We ran LAK on SrCsBr3 (Pnma) and found that its hole effective mass (harmonic mean over directions) is 1.433 m_e.
We ran r²SCAN+D3(BJ) on GaAlB2N4 (Cm) (-3% biaxial strain in the (100) plane, other dimensions held) and found that its hole effective mass (harmonic mean over directions) is 0.743 m_e, its energy relative to the unstrained structure is 34.35 meV per atom and its mean in-plane normal stress in the tension-positive convention is -23.47 GPa.
We ran DFT (PBEsol) on CdZnW2O8 (P2) (+0.8% biaxial strain in the (100) plane) (remark: doubtful) and found that its hole effective mass (harmonic mean over directions) is 1.065 m_e.
We ran DFT-LDA on Sc2Ge2Te5 (P-3m1) (under uniaxial strain of +1% in the [11-20] direction) and found that its hole effective mass (harmonic mean over directions) is 0.800 m_e.
When LiNbO3-type ZnGeO3 (+1% (10-10) biaxial strain) is calculated with GLLB-SC, the hole effective mass (harmonic mean over directions) is 2.950 m_e.
We ran DFT (PBE) on AlGaCu2Te4 (I-4) and found that its hole effective mass (harmonic mean over directions) is 0.157 m_e.
When beta-GaSe (P63/mmc) (-1.2% biaxial strain in the (0001) plane) is calculated with PBEsol+D3(BJ), the hole effective mass (harmonic mean over directions) is 0.230 m_e. Experimentally, unstrained GaSe (hexagonal, P63/mmc) has a hole mass of 0.2 m_e (along c).
When GeSiO4 (C2/m) is calculated with DFT (PBEsol), the hole effective mass (harmonic mean over directions) is 1.261 m_e.
We ran DFT (PBE) on InAl3N4 (Pm) and found that its hole effective mass (harmonic mean over directions) is 0.689 m_e.
We ran rev-vdW-DF2 on orthorhombic GeS ((100)-plane biaxial strain: -1.5%, cell clamped out of plane) and found that its hole effective mass (harmonic mean over directions) is 0.443 m_e, its energy relative to the unstrained structure is 3.733 meV per atom and its mean in-plane normal stress in the tension-positive convention is -1.796 GPa. In the lab, unstrained GeS (orthorhombic layered, Pnma) shows a hole mass of 2.44 m_e (along c, 77 K, ARPES).
We ran SCAN on BiAuSbCl (R3m) (P = 1 GPa) (remark: doubtful) and found that its hole effective mass (harmonic mean over directions) is 0.511 m_e.
We ran r2SCAN meta-GGA on ordered Sn1.5Ge1.5N4 (C2) (under uniaxial strain of +0.5% in the [100] direction) (remark: doubtful) and found that its hole effective mass (harmonic mean over directions) is 1.532 m_e.